First-principles data

YInGeSiO$_{7}$ (space group P1, no. 1), biaxial ε$_{∥}$ = +2%, (001) plane by DFT-PBE => computed smallest direct gap 2.948 eV
SiC (space group P3m1) by PBE+rVV10L => computed band gap 1.7 eV; vs measured: SiC (6H): band gap = 3.0 eV (approximate value)
rutile TiO$_{2}$ (space group P4$_{2}$/mnm, no. 136), ε = +2% along [100], all other strain components zero by DFT-PBEsol => energy relative to the unstrained cell 3.148 meV/atom, uniaxial stress, positive in tension 5.375 GPa
Cs$_{2}$HgCl$_{4}$ (space group P2$_{1}$, no. 4), biaxial ε$_{∥}$ = +1.6%, (010) plane by PBEsol+D3(BJ) (remark: doubtful: it relaxed to a cell whose proportions differ from the given one's by over 8%) => hole mass (harmonic mean over directions) 0.980 m_e, energy relative to the unstrained cell 1.708 meV/atom, mean in-plane stress, positive in tension 0.510 GPa
BVGe$_{2}$ (space group R3m, no. 160) by DFT-PBEsol (remark: not the ground state) => magnetic moment 0.8 μB per atom
GaAl$_{7}$N$_{8}$ (space group P3m1, no. 156) by MS2 => hole mass (harmonic mean over directions) 0.756 m_e
Li$_{3}$W$_{4}$O$_{12}$ (space group Im-3m, no. 229) by PET-OMAD-S (machine-learned potential) => lowest optical phonon at the zone centre (negative if imaginary) -186.6 cm⁻¹
Zn$_{5}$SeTe$_{4}$ (space group C2/m, no. 12) by DFT-PBE => density 6.550 g/cm³, mean distance to the nearest neighbour 2.733 Å, lattice constant a 13.53 Å, lattice constant b 3.978 Å, lattice constant c 9.954 Å, β of the conventional cell 119.8 °
NbMo3S7Se (space group P3m1) by GFN1-xTB (tight binding) (remark: doubtful: it relaxed to a cell whose proportions differ from the given one's by over 8%) => volume 18 Å³ per atom
TaNbCN (space group P4/mmm, no. 123), ε = +4.5% along [001], all other strain components zero by DFT-PBE => density of states within about 0.2 eV of the Fermi level 0.410 states/eV per atom, mean Fermi velocity 7.921 10⁵ m/s, energy relative to the unstrained cell 37.97 meV/atom, uniaxial stress, positive in tension 23.02 GPa
PbSnO$_{2}$S (space group I4mm, no. 107) by PBE+D3(BJ) => formation energy -0.9 eV per atom
CdZnV$_{2}$O$_{7}$ (space group Ima2, no. 46) by PBE+U => volume 12 Å³ per atom
orthorhombic tridymite (SiO2) (space group C2221), +1.5% biaxial strain in the (001) plane by MACE-MPA-0 (machine-learned potential) => volume 16 Å³ per atom; vs measured: unstrained SiO2 (C2221): volume = 15.08 Å³/atom (diffraction)
Ta$_{2}$CrC$_{3}$ (space group C2/m, no. 12) by DFT-PBEsol => mean distance from the Cr site to its 6 nearest neighbours 2.136 Å
Rh$_{2}$S$_{3}$ (space group R-3c, no. 167), at 1.5 gigapascals by optB88-vdW => computed band gap 0.5 eV; vs measured: Rh2S3 (orthorhombic, Pbcn) at ambient pressure: band gap = 0.8 eV (thermal gap)
MgZn$_{3}$O$_{4}$ (space group I-42m, no. 121), biaxial ε$_{∥}$ = +1.5%, (100) plane by PBE+D3(BJ) => computed band gap 1.2 eV; vs measured: Mg0.25Zn0.75O (alloy, wurtzite, P63mc): band gap = 3.8 eV (film, 300 K, optical absorption)
orthorhombic ReMo2WS8 (space group Pmm2, #25) by PBE+D3(BJ) => formation energy -0.8 eV per atom
RbAuSe (space group Cmcm, no. 63), biaxial ε$_{∥}$ = +2.4%, (100) plane by DFT-PBEsol => static dielectric constant 10
β-GaS (space group P63/mmc), +4.5% biaxial strain in the (0001) plane by PBE+D3 (remark: without LO-TO splitting) => highest zone-center phonon 333 cm⁻¹; vs measured: unstrained GaS (layered hexagonal, P63/mmc): highest zone-centre phonon = 359 cm⁻¹ (Raman spectroscopy)
B2 CoAl (space group Pm-3m) by RPBE => density of states within about 0.2 eV of the Fermi level 0.446 states/eV per atom, shear modulus (Hill average) 104.8 GPa, Young's modulus (Hill average) 260.6 GPa, elastic constant C11 265.0 GPa, elastic constant C12 121.4 GPa, elastic constant C44 135.1 GPa; vs measured: Young's modulus = 294 GPa (B2)
tetragonal PbTiO$_{3}$ (space group P4mm, no. 99), biaxial ε$_{∥}$ = +1.6%, (110) plane by DFT (LDA) (remark: doubtful) => electron effective mass 0.75 electron masses
KRuMnAs$_{2}$ (space group I-4m2, no. 119) by DFT-PBEsol => formation energy -0.3 eV per atom
FeCoPd$_{2}$ (space group I-4m2, no. 119) by DFT-r2SCAN => magnetic moment 1.4 μB per atom
Sr$_{2}$HfPbO$_{6}$ (space group C2/m, no. 12) by MACE-MPA-0 (machine-learned potential) => volume 15 Å³ per atom
Mg$_{4}$GeSiO$_{8}$ (space group P3m1, no. 156) by rigid-ion Morse (force field) => lowest optical phonon at the zone centre (negative if imaginary) 86.59 cm⁻¹
PNbSb2O10 (space group Pm) by DFT-PBEsol => volume 14 Å³ per atom
BiNbO$_{4}$ (space group Cmmm, no. 65) by optB88-vdW => hole mass (harmonic mean over directions) 0.374 m_e
CoCuAl (space group P3m1, no. 156) by SevenNet-0 (machine-learned potential) => shear modulus (Hill average) 53.92 GPa, Young's modulus (Hill average) 144.2 GPa, elastic constant C11 226.1 GPa, elastic constant C12 113.8 GPa, elastic constant C13 92.05 GPa, elastic constant C33 280.4 GPa
Ti$_{2}$Pt$_{2}$GeSi (space group R3m, no. 160) by optB88-vdW => hole mass (harmonic mean over directions) 0.719 m_e
Al$_{3}$GaO$_{6}$ (space group R-3, no. 148), biaxial ε$_{∥}$ = +2%, (0001) plane by HSE06@PBE => computed smallest direct gap 6.176 eV; vs measured: Al3GaO6 (alloy, R-3c): band gap = 7.88 eV (film, XPS energy-loss onset)
normal spinel Mg$_{2}$SnO$_{4}$ by PBE0 => computed smallest direct gap 4.239 eV
InGaNSb (space group P3m1, no. 156), biaxial ε$_{∥}$ = +1%, (0001) plane by DFT (LDA) (remark: doubtful) => mean Fermi velocity 4.115 10⁵ m/s